Calculated properties

Task: estimate the DFT (PBEsol) result for Hf(Zr) in rhombohedral Zr3Ge3N8 (space group R3) (1 out of 6).
Answer: lattice constant a 9.406 Å, lattice constant c 6.826 Å, mean distance from the doped site to its 4 nearest neighbours 2.096 Å and change in volume per atom -0.297 %

Task: estimate the DFT (PBE) result for monoclinic MnZn4Te5 (space group Cm).
Answer: lattice constant a 7.614 Å, lattice constant b 4.396 Å and lattice constant c 18.13 Å

Task: estimate the DFT (PBEsol) result for InGa2AsSb2 (space group P3m1).
Answer: lattice constant a 4.322 Å and lattice constant c 10.57 Å

Task: estimate the rev-vdW-DF2 result for In(Ge) in rhombohedral GeSb2Se2Te2 (space group R3m) (1 out of 4).
Answer: lattice constant a 4.167 Å, lattice constant c 39.76 Å, mean distance from the doped site to its 3 nearest neighbours 2.812 Å and change in volume per atom 0.690 %

Task: estimate the DFT (PBE) result for Si substituting for Ga in GaAlAsSb (space group P3m1) (1 in 9).
Answer: lattice constant a 4.244 Å, lattice constant c 6.923 Å, mean distance from the doped site to its 4 nearest neighbours 2.512 Å and change in volume per atom -0.082 %

Task: estimate the rVV10 result for monoclinic MnZnCl4 (space group C2/m).
Answer: lattice constant a 11.72 Å, lattice constant b 3.648 Å, lattice constant c 6.336 Å, density 3.267 g/cm³, mean distance to the nearest neighbour 2.513 Å and β of the conventional cell 100.4 °

Q: What does PBE+D3(BJ) give for Sb(Se) (site 2 of 4) in trigonal WSSe (space group P3m1) (1 out of 12)?
A: The lattice constant a is 3.215 Å, the lattice constant c is 25.12 Å, the mean distance from the doped site to its 3 nearest neighbours is 2.785 Å and the change in volume per atom is 0.748 %.

Task: estimate the DFT (PBEsol) result for CSi2 (space group Fddd).
Answer: lattice constant a 4.574 Å, lattice constant b 4.578 Å, lattice constant c 14.77 Å, density 2.930 g/cm³, mean distance to the nearest neighbour 1.911 Å and mean distance from C to its 4 nearest neighbours 1.911 Å

Q: What does DFT (PBEsol) give for Ru(Nb) in monoclinic VNbAs2Cl2 (space group P2/m) (1 out of 4)?
A: The lattice constant a is 5.967 Å, the lattice constant b is 3.135 Å, the lattice constant c is 6.029 Å, the mean distance from the doped site to its 6 nearest neighbours is 2.452 Å and the change in volume per atom is -2.971 %.

Q: What does r2SCAN meta-GGA give for Se substituting for S in lautite (CuAsS) (space group Pnma) (1 in 8)?
A: The lattice constant a is 11.39 Å, the lattice constant b is 3.787 Å, the lattice constant c is 5.433 Å, the mean distance from the doped site to its 4 nearest neighbours is 2.404 Å and the change in volume per atom is 1.320 %.

Task: estimate the DFT (PBEsol) result for B2 NiAl (space group Pm-3m).
Answer: lattice constant a 2.863 Å, density 6.065 g/cm³, mean distance to the nearest neighbour 2.479 Å and shortest distance between two atoms 2.479 Å
In the lab, it shows a = 2.88 Å and a density of 5.9 g/cm³ (B2, approximate).

Q: What does DFT-LDA give for tetragonal AlSi2TaO8 (space group I-4m2)?
A: The lattice constant a is 6.219 Å and the lattice constant c is 5.932 Å.

Q: What does r2SCAN meta-GGA give for orthorhombic ordered Sn0.5Si0.5O2 (space group C222_1)?
A: The lattice constant a is 7.206 Å, the lattice constant b is 7.228 Å, the lattice constant c is 7.417 Å, the density is 3.624 g/cm³, the mean distance to the nearest neighbour is 1.677 Å and the shortest distance between two atoms is 1.626 Å.

Task: estimate the DFT (PBEsol) result for Bi substituting for Ge (site 1 of 3) in Si3Ge3N8 (space group Pm) (1 in 6).
Answer: lattice constant a 7.995 Å, lattice constant b 3.040 Å, lattice constant c 7.810 Å, mean distance from the doped site to its 4 nearest neighbours 2.132 Å and change in volume per atom 3.267 %

Task: estimate the DFT (PBE) result for Sb substituting for Ge (6-fold site) in PtNi3Ge2Si2 (space group Amm2) (25% Sb).
Answer: lattice constant a 3.363 Å, lattice constant b 6.681 Å, lattice constant c 9.902 Å, mean distance from the doped site to its 6 nearest neighbours 2.547 Å and change in volume per atom 4.000 %

Task: estimate the DFT (PBE) result for monoclinic HgZnSeTe (space group Cm).
Answer: lattice constant a 7.573 Å, lattice constant b 4.380 Å, lattice constant c 14.70 Å, density 6.536 g/cm³, mean distance to the nearest neighbour 2.646 Å and mean distance from Se to its 4 nearest neighbours 2.609 Å